trigonal Ti2NbCN2 (P3m1, trigonal) (lattice parameters set to Hf2NbCN2 values) was studied in DFT (PBEsol), where its calculated band gap equals 0.0 eV. Within PBE0@PBE, trigonal barium magnesium phosphide (BaMg2P2) (P-3m1, trigonal) is found to have a calculated band gap of 2.4 eV. Within PW91, tetragonal scandium indium nitride (Sc2InN3) (I4/mmm, tetragonal) (uniaxial [001] strain of +2.4%) is found to have a calculated band gap of 0.5 eV. hexagonal indium copper antimonide (InCu2Sb) (P-6m2, hexagonal) was studied in DFT (r2SCAN), where its calculated band gap equals 0.0 eV. In experiments on AlN (P63mc), the band gap is 6.2 eV (adamantine, 300 K). Within hybrid DFT (HSE06), wurtzite aluminium nitride is found to have a calculated band gap of 5.5 eV. In the lab, PtS (P42/mmc) shows a band gap of 0.64 eV (tetragonal, B17, polycrystal, thermal gap, p-type). Within HSE06@PBE, tetragonal platinous sulfide (P42/mmc, tetragonal) is found to have a calculated band gap of 1.6 eV. Experimentally, unstrained ZnF2 (P42/mnm) has a band gap of 7.0 eV. Within DFT (PBE), ZnF2 (P42/mnm) (on the lattice of MgF2) is found to have a calculated band gap of 3.6 eV. When SrSe (NaCl type, Fm-3m) at ambient pressure is measured, the band gap is 3.81 eV (single crystal, 2 K, indirect, X conduction band to Γ valence band). NaCl-type strontium monoselenide (P = 6 GPa) was studied in GW (G₀W₀@PBE), where its calculated band gap equals 3.1 eV. tetragonal rubidium hyperoxide (I4/mmm, tetragonal) (lattice parameters set to BaO2 values) was studied in DFT (PBEsol), where its calculated band gap equals 0.0 eV. Within HSE06@PBE, trigonal gallium aluminum phosphide (Ga2AlP3) (P3m1, trigonal) is found to have a calculated band gap of 2.3 eV. When unstrained CaCuO2 (P4/mmm) is measured, the band gap is 1.5 eV. Within DFT (PBEsol), infinite-layer CaCuO2 (under biaxial strain of -1% in the (100) plane) is found to have a calculated band gap of 0.0 eV. Experimentally, unstrained ZnSe (F-43m) has a band gap of 2.8 eV (0 K). zinc-blende ZnSe (F-43m, cubic) (uniaxial [111] strain of -2%) was studied in LDA+SOC, where its calculated band gap equals 1.0 eV. TiWMoC2 (R3m) was studied in DFT (r2SCAN), where its calculated band gap equals 0.0 eV. As measured, K2PdC2 (P-3m1) has an optical gap of 2.55 eV (at the absorption edge's inflection point, at an unstated temperature, by diffuse reflectance, on a powder). Within GLLB-SC, trigonal potassium palladium carbide (K2PdC2) (P-3m1, trigonal) is found to have a calculated band gap of 3.2 eV. Within GLLB-SC, 2H-AlAuO2 is found to have a calculated band gap of 1.4 eV. tetragonal Ga3P2As (I-4m2, tetragonal) was studied in HSE06@PBE, where its calculated band gap equals 2.1 eV. Within DFT (PBE), MoTaW2 (P4mm) (on the lattice of TiTaW2) is found to have a calculated band gap of 0.0 eV. When GeTe (R3m) at ambient pressure is measured, the optical gap is 0.8 eV (crystalline, approximate absorption edge, probably Burstein-shifted above the true gap). α-GeTe (R3m) (at 2 GPa) was studied in SCAN, where its calculated band gap equals 0.2 eV. In the lab, unstrained BeSe (F-43m) shows a band gap of 4.2 eV. Within B3LYP, B3 beryllium selenide (uniaxial [110] strain of -2.4%) is found to have a calculated band gap of 3.9 eV. SnSiO4 (I-4) was studied in HSE03, where its calculated band gap equals 4.8 eV. As measured, YPO4 (I41/amd) has an optical gap of 8.55 eV (powder, 7 K, exciton peak in VUV luminescence excitation spectrum). Within HSE06@PBE, xenotime YPO4 (I41/amd) is found to have a calculated band gap of 8.1 eV. Within RPBE, SiGeO4 (I41md) is found to have a calculated band gap of 3.0 eV. GaBNP (P3m1) (+3% biaxial strain in the (0001) plane, other dimensions held) was studied in DFT (PBE), where its calculated band gap equals 0.3 eV. trigonal lanthanum yttriate (P3m1, trigonal) (P = 6 GPa) was studied in GW (G₀W₀@PBE), where its calculated band gap equals 5.9 eV.